First-principles data

rev-vdW-DF2 predicts that W3MoTe8 in P-6m2 (+2.4% uniaxial strain along [11-20]) has a volume of 26 Å³ per atom. GGA-PBE gives Mn2Si2Ta in Pbcm a volume of 13 Å³ per atom. MEAM (force field) predicts that CoFeNi6 in Cmmm has a volume of 11 Å³ per atom. Measurements on Cu2InLu (Fm-3m) find a volume of 17.24 Å³/atom (diffraction). r²SCAN predicts that Heusler Cu2InLu in Fm-3m has a volume of 17 Å³ per atom. PBE+U predicts that LuNaO2 in R-3m has a volume of 14 Å³ per atom. In the lab, unstrained CdTe (F-43m) shows a volume of 34.01 Å³/atom (diffraction). bond-order (force field) gives hexagonal cadmium(II) telluride (ε_[0001] = -1.5%, uniaxial) a volume of 34 Å³ per atom. GGA-PBE gives BiLi2NbO6 in R3 (biaxially strained by +3.6% in the (0001) plane) a volume of 13 Å³ per atom. PET-OMat-S (machine-learned potential) gives HfN6Ti5 in P2/m (biaxially strained by -3.6% in the (001) plane) a volume of 10 Å³ per atom. In the lab, Mg3Sb2 (P-3m1) shows a volume of 26.18 Å³/atom (diffraction). LDA predicts that alpha-trimagnesium diantimonide has a volume of 25 Å³ per atom. rev-vdW-DF2 predicts that BrIn2P in P-6m2 (at 1 GPa) has a volume of 33 Å³ per atom. PBE+U predicts that O6SnSr2Ti in P4/mmm has a volume of 13 Å³ per atom. MACE-MPA-0 (machine-learned potential) predicts that BaO9Pb2Sn3 in P4/mmm (biaxially strained by +1% in the (001) plane) has a volume of 14 Å³ per atom. GGA-PBE predicts that AsBaSr in Imm2 has a volume of 36 Å³ per atom. optB88-vdW gives NbP (niobium monophosphide) in I4_1md a volume of 16 Å³ per atom. GGA-PBEsol gives Au7Fe in I4/mmm (ε_[110] = +2%, uniaxial) a volume of 17 Å³ per atom. GGA-PBEsol gives Nb2AlC MAX phase in P63/mmc (-1% biaxial strain in the (11-20) plane) a volume of 14 Å³ per atom. GGA-PBE predicts that Mg3O4Zn in P4/mmm has a volume of 10 Å³ per atom. GGA-PBE gives Lu2Te6W in R-3 (at 1.5 GPa) a volume of 30 Å³ per atom. As measured, unstrained BaTiO3 (Pm-3m) has a volume of 13.14 Å³/atom (298 K, diffraction). GGA-PBE predicts that cubic barium metatitanate in Pm-3m (biaxially strained by +1% in the (111) plane) has a volume of 13 Å³ per atom. PBE+D3(BJ) gives Ga2SSe in R3m a volume of 23 Å³ per atom. r²SCAN+D3(BJ) predicts that AuCl6Cs2P in P4/mmm has a volume of 27 Å³ per atom. GGA-PBEsol predicts that Mo2NbP4Ta in Pmm2 has a volume of 15 Å³ per atom. r²SCAN+D3(BJ) predicts that As2SrZn2 in P-3m1 has a volume of 22 Å³ per atom. PET-OMat-S (machine-learned potential) predicts that PdPtSiSn in Pmc2_1 (biaxially strained by -1% in the (010) plane) has a volume of 18 Å³ per atom.